Q: What does DFT (r2SCAN) give for LaTa2Ru3 (P4/mmm)?
A: The near-Fermi-level density of states (DOS, window half-width ≈ 0.4 eV) is 0.557 states/eV per atom and the maximum zone-centre vibrational frequency of the computational cell is 232.7 cm^-1.

Task: estimate the SevenNet-l3i5 (machine-learned potential) result for TiV4W (F-43m) (+1% biaxial strain parallel to (001)) (remark: without LO-TO splitting).
Answer: maximum zone-center phonon frequency (no LO-TO splitting) 272 cm^-1

Q: What does WC give for BaCa2Ta2O8 (R3m) (remark: doubtful: the cell and its end members may not have kept one structure)?
A: The energy of mixing ΔE_mix (reference states: Ba3Ta2O8 and Ca3Ta2O8, both in space group R-3m) is 62.80 meV per atom.

Task: estimate the optB86b-vdW result for scheelite LuVO4.
Answer: calculated bandgap energy 2.47 eV
When LuVO4 (I41/amd) is measured, the band gap is 3.76 eV (optical absorption).

Q: What does DFT-PBEsol give for Sc2In3N5 (Imm2)?
A: The enthalpy of formation is -0.67 eV/atom.

Task: estimate the DD-RSH-CAM+SOC result for Pb2Zn2SeSTe2 (Pm) (constrained to the Pb2Sn2SeSTe2 lattice) (remark: doubtful: a control may not isolate what it is meant to, or may not be quite as described).
Answer: calculated minimum vertical band gap 1.034 eV

Task: estimate the hybrid DFT (HSE06) result for Sr2PbO4 (Cmce) (constrained to the Sr2SnO4 lattice).
Answer: calculated bandgap energy 2.91 eV
As measured, Sr2PbO4 (Pbam) has an optical gap of 1.75 eV (roughly, at room temperature, by diffuse reflectance, on a powder).

Q: What does DFT (r2SCAN) give for Ca2In4Si3Ge (Cm)?
A: The enthalpy of formation is -0.25 eV/atom.

Q: What does HSE12s give for La2P (Pnnm)?
A: The lowest optical phonon frequency at Γ (imaginary shown as negative) is 43.30 cm^-1.

Q: What does DFT (r2SCAN) give for Ruddlesden-Popper Sr3Fe2O6 (remark: not the ground state)?
A: The near-Fermi-level density of states (DOS, window half-width ≈ 0.4 eV) is 0.165 states/eV per atom, the spin polarization near the Fermi level is -50.40 % and the largest local spin magnetic moment μ_spin is 3.730 Bohr magnetons.

Task: estimate the AM05 result for HgCdSSe (P63mc).
Answer: volume 27.1 Å^3/atom

Task: estimate the DFT-PBEsol result for Al5P3AsSb (R3m).
Answer: single-crystal elastic constant C44 34.10 GPa, polycrystalline Poisson's ratio ν (Hill average) 0.274, empirically predicted hardness HV 5.982 GPa, speed of sound (longitudinal, polycrystalline) 6.376 km s⁻¹, speed of sound (shear waves, polycrystal) 3.556 km s⁻¹ and Debye temperature from elastic constants 417.5 K

Task: estimate the DFT-PBEsol result for NaSr2AcTe2Se2 (P2/m) ([010] axis strained by +3%, remaining dimensions unchanged).
Answer: lowest optical phonon frequency at Γ (imaginary shown as negative) 41.87 cm^-1

Task: estimate the WC result for FeSnSi (I4/mmm).
Answer: calculated bandgap energy 0.00 eV

Q: What does r2SCAN-L give for SrYPtGa (Amm2)?
A: The near-Fermi-level density of states (DOS, window half-width ≈ 0.2 eV) is 0.751 states/eV per atom and the mean Fermi speed is 3.125 10⁵ m/s.

Q: What does OFR2 give for A15 Ti3Au (remark: doubtful: it includes the strain energy of another functional's geometry)?
A: The enthalpy of formation is -0.38 eV/atom.

Q: What does DFT-PBEsol give for Ba2MgInAl6 (C222)?
A: The bulk modulus K is 50 GPa.

Task: estimate the DFT (r2SCAN) result for AuTe2S (Cm).
Answer: near-Fermi-level density of states (DOS, window half-width ≈ 0.2 eV) 0.308 states/eV per atom, mean Fermi speed 6.466 10⁵ m/s, free-carrier plasma energy averaged over all directions 3.817 eV and direction-averaged resistivity scaling figure of merit (ρ0λ) 25.15 10⁻¹⁶ Ω m²

Q: What does PET-OMAD-S (machine-learned potential) give for Hg4S3Te (R3m)?
A: The volume is 27.4 Å^3/atom.

Task: estimate the evGW0@PBEsol result for CaCdAsH (P63mc).
Answer: calculated minimum vertical band gap 2.008 eV

Task: estimate the hybrid DFT (HSE06) result for ZrP2 (P6/mmm).
Answer: calculated bandgap energy 0.00 eV

Task: estimate the DFT (r2SCAN) result for BaSrICl3 (R3m).
Answer: volume 35.5 Å^3/atom

Task: estimate the hybrid DFT (HSE06) result for HfPtCu2 (P4/mmm) (remark: without LO-TO splitting).
Answer: maximum zone-center phonon frequency (no LO-TO splitting) 176 cm^-1

Task: estimate the DFT (LDA) result for CsIF (I4/mmm) (remark: without LO-TO splitting).
Answer: maximum zone-center phonon frequency (no LO-TO splitting) 276 cm^-1

Task: estimate the DFT-PBEsol result for Sc2HfNbO (P4/mmm).
Answer: single-crystal elastic constant C33 203.6 GPa, single-crystal elastic constant C44 91.34 GPa, polycrystalline Poisson's ratio ν (Hill average) 0.272, speed of sound (longitudinal, polycrystalline) 5.510 km s⁻¹, speed of sound (shear waves, polycrystal) 3.085 km s⁻¹ and Debye temperature from elastic constants 399.6 K

Task: estimate the DFT-PBEsol result for Pt3GeSi2 (Cm) (remark: doubtful: it relaxed to a cell whose proportions differ from the given one's by over 8%).
Answer: volume 16.1 Å^3/atom

Task: estimate the DFT (r2SCAN) result for HfZr2SiC4 (P3m1) (+0.75% biaxial strain parallel to (11-20)).
Answer: volume 15.0 Å^3/atom

Q: What does DFT (r2SCAN) give for orthorhombic Cd2SnO4?
A: The volume is 12.7 Å^3/atom.
As measured, it has a volume of 12.51 Å³/atom (diffraction).

Q: What does DFT (r2SCAN) give for TiPtSi (F-43m) (at 6 gigapascals)?
A: The lowest optical phonon frequency at Γ (imaginary shown as negative) is 272.4 cm^-1, the average κL at room temperature is 36.78 W/m-K and the average lattice thermal conductivity of the isotopically pure crystal at room temperature is 38.63 W/m-K.

Task: estimate the r2SCAN+D3(BJ) result for PSF3 (Pmn21).
Answer: me* 0.62 m_e

Task: estimate the PET-MAD-S 1.6 (machine-learned potential) result for YZrAg2 (Amm2).
Answer: polycrystalline shear modulus in the Voigt-Reuss-Hill approximation 19.92 GPa, Hill-averaged Young's modulus 55.22 GPa, polycrystalline Poisson's ratio ν (Hill average) 0.386, speed of sound (longitudinal, polycrystalline) 3.803 km s⁻¹, speed of sound (shear waves, polycrystal) 1.637 km s⁻¹ and Debye temperature from elastic constants 196.2 K

Task: estimate the r2SCAN+rVV10 result for Zr3S4Te2 (P-3m1).
Answer: near-Fermi-level density of states (DOS, window half-width ≈ 0.2 eV) 0.208 states/eV per atom, polycrystalline shear modulus in the Voigt-Reuss-Hill approximation 21.20 GPa, Hill-averaged Young's modulus 52.12 GPa, single-crystal elastic constant C11 107.2 GPa, single-crystal elastic constant C12 22.95 GPa and single-crystal elastic constant C13 9.35 GPa